Simulation summary

BaCaTi2O6 (Pmm2), +1.5% [010] uniaxial strain
functional: GGA-PBE
calculated minimum direct band gap: 2.461 eV

MnFe4O7 (C2/c)
functional: PBE+U
average volume per atom: 13.8 A^3/atom

Pb2ZrHfO6 (I4mm)
functional: GGA-PBE
remark: doubtful
length of lattice vector c: 8.527 Å

CuCr2O4 (Fd-3m)
functional: PET-OMat-S (machine-learned potential)
average volume per atom: 10.8 A^3/atom
expt.: CuCr2O4 (I41/amd): volume = 10.13 Å³/atom (295 K, diffraction)

TiSn3S8 (R-3m), +2.25% biaxial strain in the (0001) plane
functional: GGA-PBEsol
average volume per atom: 23.0 A^3/atom

NaHgBr2 (R-3m)
functional: PET-OMat-S (machine-learned potential)
K_0: 20 GPa

Co2Pd2Mn (R3m), +1.2% biaxial strain in the (0001) plane
functional: GGA-PBEsol
perpendicular strain ε_⊥ along the (0001) normal: -0.849 %

PbSi2Ge3 (P3m1)
functional: GGA-PBEsol
average volume per atom: 24.6 A^3/atom

Ge2HfN4 (Pm)
functional: PET-OMat-S (machine-learned potential)
E_f: -0.51 eV/atom

Co3Pd (Imm2), spins ferromagnetic
functional: TPSS
D(E) averaged from about 0.4 eV below to about 0.4 eV above E_F: 0.930 states/eV per atom
near-E_F spin polarization: -69.23 %
maximum site-projected spin moment: 1.757 μB

MnFeGaAs (P21), +2.25% isotropic strain within the (010) plane
functional: LDA
D(E) averaged from about 0.2 eV below to about 0.2 eV above E_F: 0.692 states/eV per atom
near-E_F spin polarization: -54.41 %
maximum site-projected spin moment: 2.167 μB
strain energy: 11.27 meV/atom
average in-plane normal stress (+ tensile, − compressive): 5.996 GPa

MnAlF5 (Immm)
functional: MACE-MPA-0 (machine-learned potential)
average volume per atom: 12.8 A^3/atom
expt.: MnAlF5 (Cmcm): volume = 12.03 Å³/atom (diffraction)

bcc Au
functional: PW91
average volume per atom: 18.1 A^3/atom
expt.: Au (Fm-3m): volume = 16.96 Å³/atom (diffraction)

NaO (P42/mmc)
functional: GGA-PBEsol
average volume per atom: 16.0 A^3/atom
expt.: NaO (P-62m): volume = 12.48 Å³/atom (diffraction)

RbK5Cl6 (C2/m)
functional: GGA-PBEsol
reciprocal of the direction-averaged inverse hole effective mass: 1.587 mₑ

WO3 (P-421m)
functional: GGA-PBE
ρ: 6.707 g/cm3
mean distance to the closest neighbouring atom: 1.809 Å
unit cell dimension a: 7.647 Å
length of lattice vector c: 3.926 Å
minimum nearest-neighbour distance for W: 1.787 Å
expt.: WO3 (P21/c): density = 7.16 g/cm³ (specific gravity)